{"formula": "InGa2N3", "sg": "No. 119", "case": "+3% uniaxial strain along [001]", "xc": "SCAN+rVV10", "V/N [Å3/atom]": 12.7}
{"formula": "CaCu2SiAs", "sg": "No. 107", "xc": "PBEsol", "basal-plane resistivity scaling figure of merit (ρ_0λ) [10⁻¹⁶ Ω m²]": 17.32, "c-axis resistivity–mean free path product [10⁻¹⁶ Ω m²]": 22.56, "Hill-averaged Poisson ratio": 0.253, "isotropic aggregate V_P [km s⁻¹]": 5.529, "v_t (polycrystal) [km s⁻¹]": 3.179, "elastic Debye temperature θ_D [K]": 414.4}
{"formula": "NbO2", "sg": "P63/mmc", "xc": "r2SCAN+rVV10", "mean density of states in a window of roughly ±0.4 eV centred on E_F [states/eV per atom]": 0.658}
{"formula": "Li3NbS3Te", "sg": "No. 160", "case": "-1% biaxial strain in the (0001) plane", "xc": "DSH", "theoretical smallest direct gap [eV]": 4.594}
{"formula": "Sr4SSe3", "sg": "R-3m", "xc": "PET-MAD-S 1.6 (machine-learned potential)", "V/N [Å3/atom]": 30.0}
{"formula": "Hf2ZrPt3Ni3Zn3", "sg": "Imm2", "xc": "r2SCAN", "remark": "doubtful: the cell and its end members may not have kept one structure", "energy relative to the composition-weighted average of HfPtNiZn and ZrPtNiZn in their F-43m forms [meV/atom]": 0.087}
{"formula": "SrSnS3", "sg": "No. 167", "xc": "SevenNet-0 (machine-learned potential)", "V/N [Å3/atom]": 24.8}
{"formula": "Cr2MoVN4", "sg": "No. 156", "case": "+2.4% biaxial strain in the (0001) plane", "xc": "LDA", "V/N [Å3/atom]": 8.7}
{"formula": "TiW6Ga", "sg": "No. 38", "xc": "PBEsol", "remark": "without LO-TO splitting", "highest optical phonon frequency at Γ [cm^-1]": 280}
{"formula": "Li6S2Se", "sg": "I4/mmm", "case": "-1.5% biaxial strain in the (001) plane", "xc": "PBEsol", "lowest ω_opt(Γ) (< 0 if imaginary) [cm^-1]": 119.6, "average electronic part of the relative permittivity": 4.140, "n_avg (long-wavelength limit, mean over directions)": 2.035, "signed birefringence (n_ε − n_ω)": 0.006}
{"formula": "RbPBr6", "sg": "No. 12", "case": "+1.5% biaxial strain in the (001) plane", "xc": "HSE06", "lowest ω_opt(Γ) (< 0 if imaginary) [cm^-1]": 22.45}
{"formula": "CsScO2", "sg": "R-3m", "xc": "r2SCAN", "theoretical E_g [eV]": 2.68}
{"formula": "ZnBiI", "sg": "No. 63", "case": "on the lattice of ZnSbI", "xc": "rVV10", "remark": "without LO-TO splitting", "highest optical phonon frequency at Γ [cm^-1]": 191}
{"formula": "SrMgTi2N4", "sg": "P4mm", "xc": "r2SCAN", "enthalpy of formation [eV atom⁻¹]": -1.41}
{"formula": "YZrCu2Ge2", "sg": "No. 187", "xc": "PBEsol", "second-order elastic constant C33 [GPa]": 132.6, "second-order elastic constant C44 [GPa]": 77.86, "Hill-averaged Poisson ratio": 0.248, "isotropic aggregate V_P [km s⁻¹]": 5.348, "v_t (polycrystal) [km s⁻¹]": 3.098, "elastic Debye temperature θ_D [K]": 396.7}
{"formula": "CaOBr", "sg": "C2/m", "xc": "DD-r2SCANH", "theoretical smallest direct gap [eV]": 6.682}
{"formula": "Ti4AgSiN2", "sg": "P-6m2", "xc": "PBEsol+DMFT", "largest persistent d-electron local moment in the paramagnet [Bohr magnetons]": 0.103, "instantaneous d-shell moment (maximum over sites) [Bohr magnetons]": 1.563, "m*/m_band": 1.171}
{"formula": "In2Al2P3As", "sg": "No. 115", "case": "-1.5% uniaxial strain along [110]", "xc": "PET-MAD-S 1.6 (machine-learned potential)", "V/N [Å3/atom]": 23.5}
{"formula": "VRu2Zn", "sg": "No. 123", "case": "-1.5% uniaxial strain along [110], other dimensions held", "xc": "r2SCAN", "theoretical E_g [eV]": 0.00}
{"formula": "TaFePtPd", "sg": "No. 119", "xc": "HSE06", "theoretical E_g [eV]": 0.00}
{"formula": "LaPdGaZn", "sg": "No. 160", "xc": "HSE06", "remark": "doubtful: it includes the strain energy of another functional's geometry", "enthalpy of formation [eV atom⁻¹]": -0.69}
{"formula": "Cu2GeS3", "sg": "Imm2", "xc": "vdW-DF", "mean density of states in a window of roughly ±0.2 eV centred on E_F [states/eV per atom]": 0.071}
{"formula": "Rb2SrCd2O4", "sg": "No. 12", "case": "on the lattice of Rb2BaCd2O4", "xc": "PBEsol", "theoretical smallest direct gap [eV]": 1.312}
{"formula": "BaCaMg", "sg": "I4mm", "case": "+2% biaxial strain in the (110) plane, other dimensions held", "xc": "PBEsol", "remark": "without LO-TO splitting", "highest optical phonon frequency at Γ [cm^-1]": 178}
{"formula": "chalcopyrite silver indium diselenide", "case": "+0.5% biaxial strain in the (110) plane", "xc": "HSE06", "unit-cell parameter a [Å]": 6.169, "cell parameter along the c axis [Å]": 11.95, "density [g cm⁻³]": 5.558, "average nearest-neighbor distance ⟨d_NN⟩ [Å]": 2.625, "shortest bond length from Ag to its first coordination sphere [Å]": 2.678, "longest Ag bond length in the first coordination shell [Å]": 2.682, "measured": "unstrained AgInSe2 (chalcopyrite, I-42d): a = 6.101, c = 11.691 Å (301 K, X-ray powder diffraction), density 5.8 g/cm³"}
{"formula": "InGa2AlSb4", "sg": "C2/m", "xc": "r2SCAN", "enthalpy of formation [eV atom⁻¹]": 0.06}
{"formula": "Ta3NbMn2", "sg": "No. 42", "xc": "MACE-MPA-0 (machine-learned potential)", "Hill-averaged shear modulus G_H [GPa]": 55.31, "Young's modulus (Voigt–Reuss–Hill average) [GPa]": 154.0, "frequency of the highest optical mode at Γ in the computed cell [cm^-1]": 249.2, "energy relative to the composition-weighted average of Nb2Mn and Ta2Mn in their I4/mcm forms [meV/atom]": 1.730, "Hill-averaged Poisson ratio": 0.392, "isotropic aggregate V_P [km s⁻¹]": 4.924}
{"formula": "BaPdO3", "sg": "No. 186", "xc": "PBEsol", "K_0 [GPa]": 70}
{"formula": "CsGeSbI6", "sg": "No. 149", "case": "at 3 GPa", "xc": "HSE06", "V/N [Å3/atom]": 41.2}
{"formula": "Al3PAs2", "sg": "P3m1", "case": "at 1.5 GPa", "xc": "PBEsol", "V/N [Å3/atom]": 21.7}
{"formula": "TaNiGa", "sg": "No. 216", "case": "-2% biaxial strain in the (001) plane", "xc": "PBEsol", "remark": "doubtful: the gap is so narrow that the bands may be crossed or inverted", "theoretical E_g [eV]": 0.09}
{"formula": "SrSi2 (strontium disilicide)", "sg": "No. 164", "xc": "PBEsol", "theoretical E_g [eV]": 0.00, "measured": "SrSi2 (P4132): band gap 0.04 eV (infrared optical conductivity)"}